First-principles data

Formula  Symmetry  experimental value  Method  Volume per atom [Å^3/atom]
ZnIn2S4  I-42d, no. 122  ZnIn2S4 (R3m): volume = 22.65 Å³/atom (diffraction)  r2SCAN+rVV10  22
Pb2IClF2  P4mm, no. 99  -  r2SCANh  24
Y9Ni2As5Se4  R-3m, no. 166  -  r2SCAN  22
LiAcSiS4  P31  -  HSEsol  22
La3Ga4Cl  I4/mcm, no. 140  volume = 23.85 Å³/atom (293 K, diffraction)  r2SCAN  24
Ca2MgIr2  C2/c, no. 15  -  r2SCAN  22
Cr2VO5  Cc, no. 9  -  r2SCAN+U  10
K2LiAlH6  R-3m, no. 166  -  r2SCAN  12
Na2AuBi  Cmcm, no. 63  -  r2SCAN  27
YSc7Rh2  Pc  -  PBE  23
Be3AlCrN5  P2_1, no. 4  -  r2SCAN  9
ZrVGe  P4/nmm, no. 129  -  r2SCAN  17
Li2InGaTe4  Pm, no. 6  -  HSEsol  30
LuCuO2  P63/mmc  -  r2SCAN  14
Rb3Mo2Cl9  R3m, no. 160  Rb3Mo2Cl9 (P63/mmc): volume = 27.00 Å³/atom (diffraction)  PBE  30
CaMnRuSi2  P4/nmm  -  r2SCAN  17